First-principles data

Task: estimate the DFT-r2SCAN result for Ba2ZnAsSb (space group P2_1/m) (remark: doubtful).
Answer: electron effective mass 0.27 m0

Task: estimate the r2SCAN+rVV10 result for ZrTi3S8 (space group R-3m).
Answer: calculated direct band gap 0.290 eV

Q: What does DFT-HSE06 give for Cd3Se2Te (space group Imm2)?
A: The mean atomic volume is 31.0 Å3/atom.

Q: What does WC give for Mg2YSi2 (space group P4/mmm) (ε_biax = +0.8% in the (001) plane)?
A: The density of states within about 0.2 eV of the Fermi energy is 0.353 states/eV per atom, the strain energy per atom is 1.088 meV per atom and the average in-plane stress (tensile positive) is 1.245 GPa.

Task: estimate the DFT-PBEsol result for KTlGeCl6 (space group F-43m).
Answer: isotropic shear modulus μ (Hill approximation) 9.39 GPa, Hill-averaged Young's modulus 24.04 GPa, second-order elastic constant C11 26.67 GPa, second-order elastic constant C12 13.96 GPa and second-order elastic constant C44 12.21 GPa

Task: estimate the r2SCAN+SOC result for Y2Co2Te (space group P-6m2).
Answer: magnetic moment 0.47 μB/atom

Q: What does DFT-r2SCAN give for CuIn2AsSe2 (space group I-4m2) (ε_biax = +1.5% in the (001) plane) (remark: without LO-TO splitting)?
A: The top zone-centre optical mode is 217 cm-1.

Task: estimate the revM11 result for B2NP (space group P3m1) (at 8 GPa).
Answer: calculated direct band gap 6.720 eV

Task: estimate the DFT-PBEsol result for GaAl2N3 (space group Imm2) (+1.5% uniaxial strain along [001], other dimensions held) (remark: without LO-TO splitting).
Answer: top zone-centre optical mode 704 cm-1

Task: estimate the N12 result for Be2HgZnTe4 (space group Pmm2) (remark: doubtful).
Answer: hole effective mass (harmonic mean over directions) 0.244 m0

Task: estimate the DFT-PBEsol result for KCaBiI6 (space group P312) (remark: without LO-TO splitting).
Answer: top zone-centre optical mode 183 cm-1

Q: What does DFT-PBEsol give for WNi4 (space group I4/mmm) (at the lattice parameters of WRh4)?
A: The density of states within about 0.2 eV of the Fermi energy is 1.679 states/eV per atom, the spin polarization near the Fermi level is -49.83 % and the largest on-site spin moment is 0.710 μB.

Q: What does DFT-r2SCAN give for alpha-boron (at a pressure of 7.5 GPa)?
A: The volume change is -3.231 %.

Q: What does Hartree-Fock give for Cu2HgZrSe2Te2 (space group Fmm2) (+2% biaxial strain in the (100) plane)?
A: The mean atomic volume is 33.7 Å3/atom.

Task: estimate the DFT-PBEsol result for Ta4GaSiN2 (space group P-6m2).
Answer: density of states within about 0.2 eV of the Fermi energy 0.352 states/eV per atom, isotropic shear modulus μ (Hill approximation) 93.59 GPa, Hill-averaged Young's modulus 248.7 GPa, second-order elastic constant C11 319.3 GPa, second-order elastic constant C12 193.6 GPa and second-order elastic constant C13 197.3 GPa

Task: estimate the MACE-MPA-0 (machine-learned potential) result for TiNb4 (space group R-3m).
Answer: mean atomic volume 18.1 Å3/atom

Q: What does DFT-r2SCAN give for ScZnGaAl (space group Pmmm)?
A: The electron-phonon interaction constant lambda is 0.229 and the mean free path of electrons at room temperature is 17.36 nm.

Task: estimate the DFT (LDA) result for trigonal barium disilicide (ε_biax = -2.25% in the (11-20) plane).
Answer: density of states within about 0.2 eV of the Fermi energy 0.354 states/eV per atom, mean Fermi velocity ⟨vF⟩ 5.829 10⁵ m/s and ħω_p (directional average) 4.050 eV

Task: estimate the DFT-PBEsol result for MgZn2WN4 (space group I-42m).
Answer: lowest optical phonon frequency at Γ (imaginary shown as negative) 149.0 cm-1, orientationally averaged electronic relative permittivity εr,∞ 6.423, average lattice thermal conductivity at room temperature 36.36 W m⁻¹ K⁻¹, in-plane (⊥ c) lattice thermal conductivity at room temperature 35.36 W m⁻¹ K⁻¹, lattice thermal conductivity parallel to c (300 K) 38.34 W m⁻¹ K⁻¹ and average lattice thermal conductivity of the isotopically pure crystal at room temperature 38.09 W m⁻¹ K⁻¹

Q: What does r2SCAN-L give for NiSnF6 (space group R-3)?
A: The mean atomic volume is 12.7 Å3/atom.
Experiment gives it a volume of 13.18 Å³/atom (diffraction).

Q: What does PET-MAD-S 1.6 (machine-learned potential) give for SrThBr6 (space group R-3)?
A: The lowest optical phonon frequency at Γ (imaginary shown as negative) is 39.09 cm-1.

Task: estimate the optB88-vdW result for GeSi2C3 (space group P3m1).
Answer: E_f -0.04 eV/atom

Task: estimate the DFT-r2SCAN result for Pb3Sn3Se2Te4 (space group C2/m).
Answer: E_f -0.42 eV/atom

Task: estimate the HLE17 result for Ag2ZnSnS3Se (space group P1).
Answer: calculated direct band gap 1.251 eV